Calculated properties

* Pd₂CuSn [P4/mmm], at 6 GPa: DFT-HSE06 DOS within ~0.2 eV of EF 0.309 states/eV per atom, average band velocity magnitude at EF 8.828 10⁵ m/s
* HfMnPt2 [P4/mmm]: WC DOS within ~0.2 eV of EF 0.545 states/eV per atom, average band velocity magnitude at EF 3.911 10⁵ m/s, spin polarization P close to the Fermi level -83.25 %, maximum site-projected spin moment 2.844 Bohr magnetons, MCA energy (positive for easy-axis anisotropy) 0.448 meV per atom, E_MCA/V (easy axis positive) 4.647 MJ/m³
* La₃SnO₂ [I4/mmm]: HSE12 DOS within ~0.2 eV of EF 0.233 states/eV per atom
* ScAl₆GaAs₈ [P3m1]: DFT-r2SCAN density 3.865 g/cm^3, ⟨dNN⟩ 2.470 Å, length of lattice vector a 4.028 Å, unit-cell edge length c 26.79 Å, avg. NN distance at the As site (4 neighbors) 2.483 Å
* TiMo2Ni [R-3m]: PET-OMat-S (machine-learned potential) cell volume per atom 15.0 Å³/atom
* Cr₄CN [I4̄m2]: N12 computed band gap 0.00 eV
* WAu₅ [P6̄2m]: DFT-PBEsol heat of formation 0.26 eV atom⁻¹
* chalcopyrite CdSnP₂ [I4̄2d]: DFT-PBEsol cell volume per atom 25.1 Å³/atom
* SnGeSeTe [Pm], -1.5% biaxial strain in the (001) plane: r2SCAN+rVV10 energy relative to the unstrained structure 3.341 meV per atom, average in-plane normal stress (+ tensile, − compressive) -1.218 GPa
* Mg₄Nb₂O₉ [P321], P321 order with 8% unlike pairs: DFT-HSE06 computed band gap 3.58 eV
* LaRu2GeSi [I4mm], +2.25% biaxial strain in the (001) plane: HLE17 DOS within ~0.2 eV of EF 0.569 states/eV per atom
* HfTi₂Pt₄Sb₄ [C2]: DFT-r2SCAN cell volume per atom 21.8 Å³/atom
* Y6NbSe12 [R-3]: SOGGA (remark: doubtful: it includes the strain energy of another functional's geometry) heat of formation -1.47 eV atom⁻¹
* trigonal BaSi₂, +0.75% biaxial strain in the (11-20) plane: DFT (LDA) DOS within ~0.2 eV of EF 0.325 states/eV per atom, average band velocity magnitude at EF 5.627 10⁵ m/s
* Nb₂MoWSe₁₀ [P4̄m2]: DFT-HSE06 (remark: doubtful: it includes the strain energy of another functional's geometry) heat of formation -0.21 eV atom⁻¹
* C₆H₄BrAsO₂ [P1], at 2 GPa: r2SCAN+D3(BJ) effective mass of electrons 1.27 m_e
* Y₂S₂Te [I4/mmm]: HSE06+BSE median photon energy of the optical transitions 3.923 eV
* Pb₂ZrO₂Se₂ [I4/mmm], +3% uniaxial strain along [110], other dimensions held: DFT-r2SCAN computed band gap 1.53 eV
* Rb₂AgTlF₆ [C2/m], +1% uniaxial strain along [100]: PBEsol+D3 computed Eg (direct) 0.924 eV
* chalcopyrite ZnGeAs₂ [I4̄2d], +1.6% uniaxial strain along [100]: DFT-HSE06 computed band gap 0.95 eV [measured: unstrained ZnGeAs2 (I-42d): band gap = 1.15 eV]
* AlAsO₄ [C222₁], -3% biaxial strain in the (001) plane: HSE06+BSE exciton binding energy (lowest direct state) 1.690 eV, BSE refractive index at 589 nm 1.645 [measured: unstrained AlAsO4 (trigonal, P3121): refractive index = 1.596 (at 589.6 nm)]
* InGaAlSb₃ [P1], P1 order: SevenNet-0 (machine-learned potential) vt (polycrystal) 1.535 km s⁻¹, Debye characteristic temperature from elastic data 168.7 K
* Cs₂CuSnTeSe₃ [Cm]: MACE-MPA-0 (machine-learned potential) lowest q = 0 optical phonon frequency ν_opt (minus sign if imaginary) 26.18 1/cm
* PdInF₆ [P1̄], +2.4% uniaxial strain along [100]: DFT-r2SCAN length of lattice vector a 5.153 Å, b lattice parameter 5.098 Å, unit-cell edge length c 5.596 Å, density 5.051 g/cm^3, ⟨dNN⟩ 1.997 Å, shortest center-to-vertex distance in the Pd coordination polyhedron 1.968 Å